First-principles data

When NbCuAl [No. 74] is calculated with MACE-MPA-0 (machine-learned potential), the bulk modulus is 136 GPa.
When VW₃S₇Te [No. 156] is calculated with r²SCAN, the near-Fermi-level density of states (DOS, window half-width ≈ 0.4 eV) is 0.126 states/eV per atom, the degree of spin polarisation around EF is -38.81 % and the maximum local spin moment is 0.999 Bohr magnetons.
When FeCoPt₅ [No. 160] is calculated with BLYP, the near-Fermi-level density of states (DOS, window half-width ≈ 0.2 eV) is 1.003 states/eV per atom, the degree of spin polarisation around EF is -23.95 % and the maximum local spin moment is 2.914 Bohr magnetons.
When UCo₂P₂ [No. 129] is calculated with MACE-MPA-0 (machine-learned potential), the bulk modulus is 169 GPa.
We ran r²SCAN on Zn₃SeTe₂ [No. 21] (ε_biax = +1.5% in the (001) plane, all other strains zero) and found that its electron band mass is 0.08 mₑ.
When MnCo3 [P-6m2] is calculated with HSE12s, the near-Fermi-level density of states (DOS, window half-width ≈ 0.2 eV) is 0.330 states/eV per atom, the degree of spin polarisation around EF is -41.04 % and the maximum local spin moment is 3.759 Bohr magnetons. In experiments on Co0.75Mn0.25 (alloy, Fm-3m), the ordered moment is 0.6 μB (for Co, average moment).
When BaSb₄O₆ [No. 123] (keeping the BaV₄O₆ lattice) is calculated with GGA-PBEsol, the second-order elastic constant C33 is 620.6 GPa, the second-order elastic constant C44 is 66.76 GPa, the Hill-averaged Poisson ratio is 0.391, the longitudinal acoustic velocity (polycrystalline average) is 7.844 km/s, the transverse acoustic velocity vT in polycrystalline form is 3.316 km/s and the Debye temperature (elastic) is 506.1 K.
When MnBGe [No. 11] is calculated with optPBE-vdW (remark: doubtful: it includes the strain energy of another functional's geometry), the formation energy from the elements is -0.04 eV per atom.
We ran r²SCAN on Li₄UO₅ [No. 87] (ε_biax = +2.25% in the (001) plane, all other strains zero) and found that its calculated Eg is 2.37 eV.
When CoAg₃Au₃In₅ [No. 156] is calculated with PET-OMat-S (machine-learned potential) (remark: without LO-TO splitting), the ω_max(Γ) is 193 cm⁻¹.
We ran r²SCAN on Ge₃Si₄C₃ [No. 160] (keeping the Sn₃Si₄C₃ lattice) (remark: doubtful) and found that its near-Fermi-level density of states (DOS, window half-width ≈ 0.2 eV) is 0.077 states/eV per atom.
When FeRhPtAu₅ [No. 25] is calculated with HSE, the calculated Eg is 0.00 eV.
When Hf3C2Sb [P63/mmc] (+0.75% biaxial strain in the (0001) plane) is calculated with BEEF-vdW, the near-Fermi-level density of states (DOS, window half-width ≈ 0.4 eV) is 0.352 states/eV per atom, the strain energy per atom is 1.724 meV/atom and the mean in-plane stress (negative in compression) is 2.376 GPa.
We ran TASK on CsRb₃S₂ [No. 115] and found that its electron band mass is 0.42 mₑ.
We ran r²SCAN on Ni₂Se₃ [No. 11] (keeping the Ti₂Se₃ lattice) and found that its near-Fermi-level density of states (DOS, window half-width ≈ 0.2 eV) is 0.836 states/eV per atom.
We ran GAM on CSe2 [P42/mnm] (started as P42/mnm) (remark: doubtful: it includes the strain energy of another functional's geometry) and found that its energy relative to the Pbcn phase is 3.01 meV/atom.
When LaIn3 [Pm-3m] (on the lattice of CaIn3) is calculated with GGA-PBEsol, the mean nearest-neighbour (NN) spacing is 3.277 Å and the average distance from the La site to its 12 nearest neighbors is 3.277 Å.
We ran PBEsol+DMFT on ZrMnZn₃Hg [No. 160] (uniaxial [0001] strain of +0.8%) and found that its largest local d moment surviving at long times in the paramagnet is 2.288 Bohr magnetons and its highest instantaneous on-site magnetic moment of the d electrons is 2.908 Bohr magnetons.
When Sn3Se2Te [Cmc21] is calculated with SCAN (remark: doubtful: it includes the strain energy of another functional's geometry), the energy relative to the P-3m1 phase is 77.54 meV/atom.
When Sc₆Fe₃Zn₃BC₂ [No. 12] is calculated with r²SCAN, the atomic volume is 15.3 A^3/atom.
We ran PBEsol+DMFT on MoRu₂Ni [No. 123] and found that its largest local d moment surviving at long times in the paramagnet is 0.120 Bohr magnetons, its highest instantaneous on-site magnetic moment of the d electrons is 1.764 Bohr magnetons and its mass enhancement m*/m is 1.239.
We ran SevenNet-l3i5 (machine-learned potential) on Sr₂RuSnO₆ [No. 123] and found that its bulk modulus is 153 GPa.
When Au₂Cu [No. 65] is calculated with RPA@r2SCAN, the energy relative to the I4/mmm ordering is 19.95 meV/atom.
When Ni₄SiGe₃ [No. 6] (under biaxial strain of +1.5% in the (010) plane) is calculated with DFT-LDA (remark: doubtful), the strain energy per atom is 3.516 meV/atom.
We ran MACE-MPA-0 (machine-learned potential) on Cu₂CdO₄ [No. 88] (under biaxial strain of -1.5% in the (001) plane) and found that its strain energy per atom is 3.039 meV/atom and its mean in-plane stress (negative in compression) is -2.979 GPa.
We ran MACE-MPA-0 (machine-learned potential) on YSc₃InN₅ [No. 44] and found that its lowest zone-center optical phonon frequency (negative if imaginary) is 100.6 cm⁻¹.
We ran GGA-PBEsol on Fe₃PtPdNi₇ [No. 47] (+5.4% [010]/[001] shear strain) and found that its total magnetic moment per atom is 1.14 μB per atom.
When Cs₂LiRhF₆ [No. 164] is calculated with LDA+U, the atomic volume is 15.4 A^3/atom.
We ran GFN1-xTB (tight binding) on 27H-carborundum [No. 156] (uniaxially strained by +1% along [11-20], zero transverse strain) and found that its calculated Eg is 2.22 eV. As measured, unstrained SiC (α, P63mc) has a band gap of 3.03 eV (0 K, indirect).
We ran r²SCAN on Fe3Sn2Ge [P6/mmm] (spins parallel) (remark: doubtful) and found that its degree of spin polarisation around EF is 6.41 %.
When columbite-type tin(IV) oxide (uniaxial [001] strain of -1.2%) is calculated with HSEsol, the calculated Eg is 3.13 eV. Experiment gives SnO2 (Pbcn) a band gap of 3.74 eV (film, optical transmission).
When BaCaMg4As4 [Cmme] is calculated with HSE, the calculated smallest direct gap is 1.282 eV.